Simulation summary

[MACE-MPA-0 (machine-learned potential)] Ta2Mn2Cr3Ru (Pmmm): K_0 = 197 GPa
[HSE] thortveitite-type lutetium disilicate, under 4.5 GPa pressure: calculated minimum vertical band gap = 6.610 eV, hole effective mass (harmonic mean over directions) = 2.392 m0; vs experimental value: Lu2Si2O7 (C2/m) at ambient pressure: optical gap = 7.15 eV (10 K, exciton peak in synchrotron VUV luminescence excitation)